First-principles data

1. AlB2-type hafnium diboride: DFT-PBEsol unit-cell parameter a 3.128 angstrom, lattice parameter c 3.454 angstrom; vs experiment: a = 3.14, c = 3.48 Å (powder)
2. GaIn5Se4S2 [Cm, No. 8]: PBE+D3(BJ) unit-cell parameter a 16.58 angstrom, lattice parameter b 3.937 angstrom, lattice parameter c 12.20 angstrom, crystallographic density Dx 5.148 g/cm3, mean distance to the closest neighbouring atom 2.550 angstrom, conventional-cell β 123.9 °
3. nitratine (nitrate of soda) [R-3c, No. 167]: DFT (r2SCAN) unit-cell parameter a 5.064 angstrom, lattice parameter c 16.26 angstrom; vs experiment: a = 5.07, c = 16.829 Å (soda niter (calcite type), 298 K, X-ray diffraction)
4. Ga2BP3 [Cc]: DFT (LDA) unit-cell parameter a 6.212 angstrom, lattice parameter b 10.85 angstrom, lattice parameter c 6.154 angstrom
5. InGa3P4 [P3m1]: DFT-PBE unit-cell parameter a 3.960 angstrom, lattice parameter c 13.09 angstrom, crystallographic density Dx 4.184 g/cm3, mean distance to the closest neighbouring atom 2.408 angstrom, minimum interatomic distance 2.380 angstrom
6. ordered ZnSe0.5Te0.5 [R3m, No. 160], Bi incorporated on the Se sublattice, 1 in 7: DFT (r2SCAN) unit-cell parameter a 4.196 angstrom, lattice parameter c 20.53 angstrom, average nearest-neighbor distance at the 4-coordinate dopant site 2.651 angstrom, ΔV_atom/V_atom 1.885 %
7. NiCe2Si3 [P-6m2, No. 187]: DFT-PBEsol unit-cell parameter a 4.032 angstrom, lattice parameter c 7.880 angstrom, crystallographic density Dx 6.335 g/cm3, mean distance to the closest neighbouring atom 2.554 angstrom, minimum interatomic distance 2.328 angstrom
8. ordered MgS0.5Te0.5 [Cm, No. 8]: DFT-PBE unit-cell parameter a 15.81 angstrom, lattice parameter b 4.338 angstrom, lattice parameter c 7.456 angstrom, crystallographic density Dx 3.065 g/cm3, mean distance to the closest neighbouring atom 2.563 angstrom, conventional-cell β 118.1 °
9. ordered ScIn0.5Ga0.5O3 [Cm, No. 8]: DFT (r2SCAN) unit-cell parameter a 11.39 angstrom, lattice parameter b 3.153 angstrom, lattice parameter c 6.847 angstrom
10. W2MoN3 [R32, No. 155]: DFT (r2SCAN) unit-cell parameter a 4.958 angstrom, lattice parameter c 8.629 angstrom
11. NiCoSi4 [R-3m, No. 166], Ge incorporated on the Si sublattice (4-fold site), 1 in 16: DFT-PBEsol unit-cell parameter a 3.783 angstrom, lattice parameter c 18.55 angstrom, average nearest-neighbor distance at the 4-coordinate dopant site 2.349 angstrom, ΔV_atom/V_atom 0.983 %
12. HfZrW4 [F-43m], Cr substituting for W, 1 in 16: DFT-PBE unit-cell parameter a 7.608 angstrom, average nearest-neighbor distance at the 6-coordinate dopant site 2.638 angstrom, ΔV_atom/V_atom -1.180 %
13. ordered CuSe0.25Te0.75 [P-6m2, No. 187]: DFT-PBEsol unit-cell parameter a 4.106 angstrom, lattice parameter c 10.38 angstrom
14. ordered In0.75Ga0.25Se0.75S0.25 [P3m1, No. 156], P incorporated on the S sublattice, 1 in 4: PBE+D3(BJ) unit-cell parameter a 3.947 angstrom, lattice parameter c 16.27 angstrom, average nearest-neighbor distance at the 3-coordinate dopant site 2.512 angstrom, ΔV_atom/V_atom -0.552 %
15. ordered InSb0.5As0.5 [P-4m2, No. 115]: DFT-PBE unit-cell parameter a 4.542 angstrom, lattice parameter c 12.79 angstrom, crystallographic density Dx 5.368 g/cm3, mean distance to the closest neighbouring atom 2.762 angstrom, minimum interatomic distance 2.714 angstrom
16. ordered Sn0.25Ge0.375Si0.375 [P3m1, No. 156], Ga incorporated on the Si sublattice (site 3 of 3), 1 in 12: DFT (LDA) unit-cell parameter a 4.050 angstrom, lattice parameter c 13.41 angstrom, average nearest-neighbor distance at the 4-coordinate dopant site 2.438 angstrom, ΔV_atom/V_atom 0.052 %